Computed values

Task: estimate the PBE+D3 result for CInTi2 MAX phase.
Answer: bulk modulus B_0 141 GPa
In experiments on CInTi2 (P63/mmc), the bulk modulus is 148 GPa (211 MAX phase, hexagonal, powder, 300 K, high-pressure synchrotron XRD in DAC).

Task: estimate the HSE06 result for Bi3FeMo2O12 (space group C2/c) (on the r2SCAN structure) (remark: on the structure from r²SCAN, of the electrons alone, at long wavelengths).
Answer: refractive index n 2.26 and n_max − n_min 0.0964